{"compound": "trigonal Ba₂CaSe₃", "space_group": "P-3m1", "method": "SCAN+rVV10", "cell volume per atom [Å³ per atom]": 32.5}
{"compound": "tetragonal Cl₃CsPb", "space_group": "I4/mcm", "system": "on the lattice of CsPbBr3", "method": "DFT-PBEsol", "computed bandgap [eV]": 2.27}
{"compound": "trigonal AlInN₂", "space_group": "P3m1", "system": "+0.5% uniaxial strain along [0001]", "method": "DFT-PBEsol", "unit-cell edge length a [Å]": 3.303, "lattice parameter c [Å]": 5.476, "density [g/cm^3]": 5.450, "avg. NN distance rNN [Å]": 1.956, "shortest Al nearest-neighbour distance [Å]": 1.870, "longest Al bond length in the first coordination shell [Å]": 1.985}
{"compound": "rhombohedral Al₂As₃In₃P₂", "space_group": "R3m", "system": "+0.5% biaxial strain in the (0001) plane", "method": "DFT-r2SCAN", "remark": "without LO-TO splitting", "maximum zone-center phonon frequency (no LO-TO splitting) [cm-1]": 434}
{"compound": "cubic AuGaHf", "space_group": "F-43m", "method": "WC", "remark": "without LO-TO splitting", "maximum zone-center phonon frequency (no LO-TO splitting) [cm-1]": 174}
{"compound": "rhombohedral N₆Ti₄VZr", "space_group": "R3", "method": "PBEsol+DMFT", "largest long-lived d-shell local moment in the paramagnetic state [μB]": 0.399, "largest unscreened (instantaneous) d-shell local moment [μB]": 1.778, "effective mass enhancement": 1.300}
{"compound": "trigonal Ge₈PbSn₃", "space_group": "P3m1", "system": "-1.5% biaxial strain in the (11-20) plane", "method": "MACE-MPA-0 (machine-learned potential)", "softest optical mode frequency at q = 0 (negative if unstable) [cm-1]": 27.40}
{"compound": "triclinic Al₃GaIn₄O₁₂", "space_group": "P-1", "method": "r²SCAN+rVV10", "ΔEf [eV per atom]": -2.45}
{"compound": "hexagonal AuC₂SnV₄", "space_group": "P-6m2", "method": "DFT-PBEsol", "elastic constant C33 [GPa]": 315.5, "elastic constant C44 [GPa]": 89.77, "Poisson's ratio (Voigt–Reuss–Hill average)": 0.294, "polycrystalline longitudinal sound velocity [km s⁻¹]": 5.901, "transverse wave speed cT in a polycrystalline solid [km s⁻¹]": 3.187, "Debye temperature ΘD from the average sound velocity [K]": 455.2}
{"compound": "Ta4SnC2P", "space_group": "P-6m2", "method": "HSEsol", "remark": "without LO-TO splitting", "maximum zone-center phonon frequency (no LO-TO splitting) [cm-1]": 684}
{"compound": "Ba2MgCd3Ge4", "space_group": "C222", "system": "+1% biaxial strain in the (001) plane, other dimensions held", "method": "PET-OMAD-S (machine-learned potential)", "softest optical mode frequency at q = 0 (negative if unstable) [cm-1]": 32.34}
{"compound": "tetragonal AgCdCuSiTe₄", "space_group": "I-4", "method": "DFT-r2SCAN", "ΔEf [eV per atom]": -0.23}
{"compound": "monoclinic Ca₂GeSe₄Sn", "space_group": "P2/m", "system": "-1.5% biaxial strain in the (001) plane", "method": "MACE-MPA-0 (machine-learned potential)", "cell volume per atom [Å³ per atom]": 26.1}
{"compound": "tetragonal Al₃As₂P", "space_group": "I-4m2", "method": "DFT-PBEsol", "softest optical mode frequency at q = 0 (negative if unstable) [cm-1]": 88.34, "mean high-frequency relative permittivity": 9.148, "directionally averaged lattice thermal conductivity κL at 300 K [W m-1 K-1]": 44.81, "300 K lattice thermal conductivity (LTC) transverse to the c axis [W m-1 K-1]": 48.71, "mean phonon thermal conductivity κph at 300 K, excluding phonon-isotope scattering [W m-1 K-1]": 44.81, "long-wavelength refractive index n∞ averaged over polarisation directions": 3.025}
{"compound": "tetragonal Cs₂Se₄TaTl", "space_group": "I-42m", "method": "DFT-r2SCAN", "ΔEf [eV per atom]": -1.16}
{"compound": "orthorhombic MoN", "space_group": "Pnma", "method": "DFT-PBEsol", "cell volume per atom [Å³ per atom]": 9.8, "experiment": "MoN (P63mc): volume = 10.01 Å³/atom (diffraction)"}